Compound, Space group, System, observed, Theory, Remark, Result
hexagonal molybdenum monophosphide, -, -, -, r2SCAN, -, density of states within about 0.2 eV of the Fermi energy 0.380 states/eV per atom; average Fermi velocity 6.291 10⁵ m/s
MgSnO2, Pm, at 7.5 GPa, -, PBE+D3(BJ), -, average electron effective mass 0.50 m0
NaLiAsPN4, I-4, -, -, LDA, doubtful: it includes the strain energy of another functional's geometry, formation enthalpy -0.61 eV atom⁻¹
TaW, Cmmm, -1.5% uniaxial strain along [001], -, PBE, -, longest Ta–neighbour distance in the first coordination sphere 2.835 Å; average Poisson strain 0.585 %
SrLiMnAs2, I-4m2, -, -, PET-OMat-S (machine-learned potential), -, elastic modulus C44 24.07 GPa; ν_VRH 0.258; polycrystalline longitudinal elastic wave velocity v_l 4.002 km/s; v_t (polycrystal) 2.286 km/s; Debye temperature (elastic) 274.1 K
rock salt lead monoselenide, Fm-3m, -, "shear modulus = 26.2 GPa (isotropic average of measured elastic constants), Young's modulus = 66.9 GPa (clausthalite), C11 = 123.7 GPa (rock salt, 298 K), C12 = 19.8 GPa (rock salt, 195.8 K), C44 = 16 GPa (cubic), Poisson's ratio = 0.291 (isotropic average of measured elastic constants)", LDA, -, Hill shear modulus 32.33 GPa; VRH Young's modulus 81.96 GPa; elastic modulus C11 152.7 GPa; elastic modulus C12 11.84 GPa; elastic modulus C44 18.02 GPa; ν_VRH 0.268
BaCdVO4, I4mm, -, -, CHGNet 0.3.0 (machine-learned potential), without LO-TO splitting, highest phonon wavenumber at q = 0 (without LO–TO splitting) 679 cm^-1
MgZn3O4, P3m1, -, -, PBEsol, -, formation enthalpy -1.76 eV atom⁻¹
HfZrMo4N6, P312, -1% biaxial strain in the (0001) plane, -, PBE, -, density of states within about 0.4 eV of the Fermi energy 0.315 states/eV per atom
Pb2SnHgTe4, P4/mmm, -, -, PBEsol, -, theoretical density 8.247 g/cm3; mean NN distance 3.140 Å
GaAl2BAs4, Cm, +1.6% uniaxial strain along [100], -, HSE06@PBE, -, theoretical band-gap energy 0.93 eV
Pb2HfZrO6, Pmm2, on the lattice of Pb2HfTiO6, -, HSE06, -, theoretical band-gap energy 3.20 eV
LiNbO3-type zinc metagermanate, -, -, -, SevenNet-0 (machine-learned potential), -, atomic volume 10.0 Å³/atom
SbScAl2O6, R3, -, -, SevenNet-0 (machine-learned potential), -, B_0 141 GPa
Nb2CB, R-3m, -, -, SevenNet-l3i5 (machine-learned potential), -, elastic modulus C44 240.8 GPa; ν_VRH 0.269; polycrystalline longitudinal elastic wave velocity v_l 8.293 km/s; v_t (polycrystal) 4.662 km/s; Debye temperature (elastic) 675.9 K
dimagnesium silicate (Mg2SiO4), P-3m1, "+3% biaxial strain in the (10-10) plane, other dimensions held", "unstrained Mg2SiO4 (spinel, Fd-3m): highest zone-centre phonon = 837 cm⁻¹ (powder, micro-Raman)", rigid-ion Morse (force field), without LO-TO splitting, highest phonon wavenumber at q = 0 (without LO–TO splitting) 865 cm^-1
Na2Zn2CSe, P4mm, -, -, PBEsol, -, formation enthalpy 0.00 eV atom⁻¹
TaNb2P3, P-3m1, -, -, PET-OMAD-S (machine-learned potential), -, elastic modulus C44 90.60 GPa; ν_VRH 0.373; polycrystalline longitudinal elastic wave velocity v_l 5.577 km/s; v_t (polycrystal) 2.509 km/s; Debye temperature (elastic) 335.1 K
Si2CO6, C2, -2.4% uniaxial strain along [010], -, MACE-MPA-0 (machine-learned potential), -, atomic volume 10.6 Å³/atom
vacancy-ordered double perovskite potassium hexabromostannate(IV), Fm-3m, "+1.5% biaxial strain in the (001) plane, other dimensions held", -, MACE-MPA-0+D3(BJ) (machine-learned potential), -, energy relative to the unstrained structure 1.321 meV/atom; mean biaxial stress (tension positive) 0.417 GPa
Cd3SnS4, Pm-3m, -, -, PBEsol, -, theoretical band-gap energy 0.00 eV
InAlO3, R32, -, -, revPBE, doubtful: it includes the strain energy of another functional's geometry, formation enthalpy -2.02 eV atom⁻¹
CoPtNi2, Pmmm, -, -, LAK, -, density of states within about 0.2 eV of the Fermi energy 0.755 states/eV per atom; average Fermi velocity 3.587 10⁵ m/s; electron spin polarization in an energy window around E_F -65.07 %; maximum local spin moment 2.053 μ_B
cubic rubidium calcium tribromide, -, -, -, r2SCAN, -, atomic volume 36.7 Å³/atom